Computed values

formula; space group; theory; remark; result; experiment
BeCdO₂; Pmn2₁; r2SCAN meta-GGA; doubtful: two programs disagree under PBEsol; lattice constant b 6.757 Å; -
beta-HfMo₂O₈; -; r2SCAN meta-GGA; doubtful: two programs disagree under PBEsol; lattice constant b 7.883 Å; a = 11.414, b = 7.91, c = 7.439 Å (powder X-ray diffraction, on the paper's own axes)
AsOF; P21; rVV10; -; "lattice constant b 4.503 Å; unit-cell edge length c 5.541 Å; density 3.674 g cm⁻³; mean nearest-neighbour (NN) spacing 1.823 Å; average distance between As and its 3 nearest neighbours 1.836 Å"; -
BN; Fmm2; r²SCAN+rVV10; doubtful; lattice constant b 6.587 Å; -